{"formula": "CdAs", "sg": "Pbca", "case": "temperature: 300, bands: hse06, carriers: holes, doping: 19", "xc": "r²SCAN's bands fitted to HSE06's (with spin-orbit coupling)", "electronic band gap used (HSE06 hybrid functional, spin-orbit effects included) [eV]": 0.64}
{"formula": "V3MoN4", "sg": "P-4m2", "xc": "r2SCAN meta-GGA", "volumetric mass density [g/cm^3]": 6.82, "energy above the convex hull of competing phases [meV per atom]": 194, "cohesive energy [eV atom⁻¹]": 5.82, "DOS at EF [per eV per atom]": 0.77}
{"formula": "Ag4AsIrPt3", "sg": "Amm2", "xc": "r²SCAN+rVV10", "min. plasma freq. over all directions [eV]": 4.73, "highest Drude plasma frequency along any direction [eV]": 5.64, "ωp (E ∥ a) [eV]": 5.64, "plasma frequency along the b axis [eV]": 5.12, "intraband plasma frequency for c-axis polarisation [eV]": 4.73, "√⟨v_F²⟩ [10⁵ m/s]": 6.48}
{"formula": "BF7S", "sg": "F23", "xc": "r²SCAN+rVV10", "volume per atom [Å³ per atom]": 20, "measured": "BF7S (Pnma): volume = 13.77 Å³/atom (diffraction)"}
{"formula": "Be6PdPt2", "sg": "C222", "xc": "r2SCAN meta-GGA", "total magnetic moment per atom [Bohr magnetons per atom]": 0.0}
{"formula": "D022 TaPd3", "sg": "I4/mmm", "case": "(112) surface", "xc": "r2SCAN meta-GGA", "work function [eV]": 4.9}
{"formula": "Ag2BeSe4Si", "sg": "I-4", "xc": "r2SCAN meta-GGA", "formation enthalpy [eV atom⁻¹]": -0.5}
{"formula": "tetragonal InSe2Tl", "case": "temperature: 600, bands: hse06, carriers: electrons, doping: 19", "xc": "AMSET without the carriers' screening of phonons (r²SCAN's bands fitted to HSE06's, with spin-orbit coupling)", "n-type carrier mobility at 600 K computed with AMSET [cm² V⁻¹ s⁻¹]": 13, "electron mobility μe at 600 K along the second-highest-mobility axis (AMSET) [cm² V⁻¹ s⁻¹]": 11, "Fröhlich scattering fraction for electrons in the impurity-free crystal at 600 K [%]": 98, "1/τ_POP (electrons, pure crystal, 600 K) [per ps]": 303.6, "AMSET carrier mobility at an n-type doping level of 10¹⁹ cm⁻³ and T = 600 K [cm² V⁻¹ s⁻¹]": 13, "σ (AMSET, ne = 10¹⁹ cm⁻³, T = 600 K) [S/cm]": 20}